We ran the RPA on the volume (on r2SCAN's orbitals) on Na2NiCoO4 (P2/m) and found that its equilibrium volume V0 within the random phase approximation (RPA) is 9.58 Å3/atom.
In experiments on LiCl (Fm-3m), the volume is 17.00 Å³/atom (diffraction). When rock-salt LiCl is calculated with the RPA on the volume (on r2SCAN's orbitals), the equilibrium volume V0 within the random phase approximation (RPA) is 16.24 Å3/atom.
We ran the RPA on the volume (on r2SCAN's orbitals) on Co2MnO5(OH) (Pmn2_1) and found that its equilibrium volume V0 within the random phase approximation (RPA) is 8.12 Å3/atom.
When ZnSO3·5H2O (P1) is calculated with the RPA on the volume (on r2SCAN's orbitals), the equilibrium volume V0 within the random phase approximation (RPA) is 8.42 Å3/atom.
Experimentally, AlO(OH) (Pmn21) has a volume of 7.05 Å³/atom (diffraction). We ran the RPA on the volume (on r2SCAN's orbitals) on delta-AlO(OH) (Pmn2_1) and found that its equilibrium volume V0 within the random phase approximation (RPA) is 7.19 Å3/atom.
In the lab, ZrIr3 (Pm-3m) shows a volume of 15.29 Å³/atom (diffraction). We ran the RPA on the volume (on r2SCAN's orbitals) on L12 ZrIr3 (Pm-3m) and found that its equilibrium volume V0 within the random phase approximation (RPA) is 15.43 Å3/atom.
We ran the RPA on the volume (on r2SCAN's orbitals) on AgAlI4 (I-4) and found that its equilibrium volume V0 within the random phase approximation (RPA) is 38.48 Å3/atom.
We ran the RPA on the volume (on PBEsol's orbitals) on Na2CoAlO4 (P2/c) and found that its equilibrium volume V0 within the random phase approximation (RPA) is 9.50 Å3/atom.
When Fr6Te2S (I4/mmm) is calculated with the RPA on the volume (on r2SCAN's orbitals), the equilibrium volume V0 within the random phase approximation (RPA) is 55.49 Å3/atom.
When Mg3Si9B36C (R3m) is calculated with the RPA on the volume (on r2SCAN's orbitals), the equilibrium volume V0 within the random phase approximation (RPA) is 9.82 Å3/atom.
When Ru2Be17 (R-3m) is calculated with the RPA on the volume (on r2SCAN's orbitals), the equilibrium volume V0 within the random phase approximation (RPA) is 8.25 Å3/atom.
When orthorhombic MnGeN2 is calculated with the RPA on the volume (on r2SCAN's orbitals), the equilibrium volume V0 within the random phase approximation (RPA) is 12.02 Å3/atom.
When NaBaAlWO6 (P63mc) is calculated with the RPA on the volume (on PBEsol's orbitals), the equilibrium volume V0 within the random phase approximation (RPA) is 12.76 Å3/atom.
When Cs4CuGaTe4 (I222) is calculated with the RPA on the volume (on r2SCAN's orbitals), the equilibrium volume V0 within the random phase approximation (RPA) is 41.62 Å3/atom.
We ran the RPA on the volume (on r2SCAN's orbitals) on Li5MgSbTe2 (Imm2) and found that its equilibrium volume V0 within the random phase approximation (RPA) is 23.15 Å3/atom.
We ran the RPA on the volume (on PBEsol's orbitals) on Na6P4O10·4H2O (P-1) and found that its equilibrium volume V0 within the random phase approximation (RPA) is 11.31 Å3/atom.